Simulation summary

Q: What does HSE06@PBE give for a nanosheet of AsGeSe [Pnna] (number of layers: 3)?
A: The ionization energy is 6.05 eV.

Task: estimate the DFT-LDA result for a nanosheet of HgPbTe$_{2}$ [P3m1] (1 monolayer).
Answer: ionization energy 5.46 eV

Q: What does r2SCAN meta-GGA give for the (110) surface of zinc-blende BeS [F-43m] (5.2 Å film)?
A: The ionization energy is 6.76 eV.

Task: estimate the revPBE result for a nanosheet of BiSbSe$_{4}$Sn (remark: doubtful).
Answer: ionization energy 5.31 eV

Task: estimate the DFT (PBE) result for an AsGa$_{3}$PSb(11$\bar{2}$0) slab [P3m1] (8.1 Å thick film).
Answer: ionization energy 4.76 eV

Q: What does DFT (PBEsol) give for a nanosheet of Bi$_{3}$SbSe$_{2}$Te$_{4}$?
A: The ionization energy is 5.42 eV.

Task: estimate the optB86b-vdW result for a nanosheet of GaInSe$_{2}$ [P3m1] (number of layers: 2) (remark: doubtful).
Answer: ionization energy 5.89 eV

Task: estimate the DFT (PBEsol) result for a sheet of WS2 [P63/mmc] (2 layers).
Answer: ionization energy 5.29 eV
As measured, WS2 (R3m) has an ionisation energy of 5.74 eV (film, 1 layer).